Crystal & Symmetry & Method & Remark & Result & measured \\
\hline
guyanaite (CrO(OH)) & Pmn2$_1$ & PBE & - & largest atomic moment 2.31 μB; magnetisation 0.00 T; lead of parallel spins over the best other order -29.6 meV per magnetic atom & - \\
GaI$_3$ & I222 & r2SCAN+D4 & - & magnetic moment 0.00 μB/atom & - \\
Rb$_2$CuAuBr$_6$ & I4/mmm & r2SCAN+rVV10 & - & volume 30.1 Å³/atom & - \\
EuGa4 & I4/mmm & r²SCAN & - & largest atomic moment 6.86 μB; magnetisation 0.80 T; size of the spin polarisation at Fermi level 36 %; lead of parallel spins over the best other order 0.0 meV per magnetic atom & saturation moment per atom 1.4 μB (BaAl4-type tetragonal, single crystal, in a saturating field, 2 K, isothermal magnetisation) \\
YCu$_2$As$_2$ & P$\bar{3}$m1 & r²SCAN & - & density 6.54 g/cm³; energy above competing phases 27 meV/atom; cohesive energy 4.25 eV/atom; states at Fermi level 0.43 per eV per atom & - \\
Ca2ScOsO6 & P21/c & r²SCAN & - & density 5.73 g/cm³; cohesive energy 6.12 eV/atom & - \\
Ra3Pr2O6 & R3 & r²SCAN & 4f levels left out & theoretical band gap 2.88 eV & - \\
Ca$_2$HfO$_4$ & Pbam & HSE06 & - & theoretical band gap 5.48 eV & - \\
La3Ta2N6 & I4/mmm & r²SCAN & - & density 8.57 g/cm³; energy above competing phases -153 meV/atom; states at Fermi level 0.17 per eV per atom & - \\
RbVCl$_3$ & P6$_3$/mmc & HSE06 & - & formation energy -2.02 eV/atom & - \\
Co$_5$Be$_4$P & R$\bar{3}$m & r²SCAN & - & formation energy -0.34 eV/atom & - \\
Mn$_2$FeIr & P4/mmm & r²SCAN & - & largest atomic moment 3.66 μB; magnetisation 0.57 T; size of the spin polarisation at Fermi level 64 %; lead of parallel spins over the best other order -203 meV per magnetic atom & - \\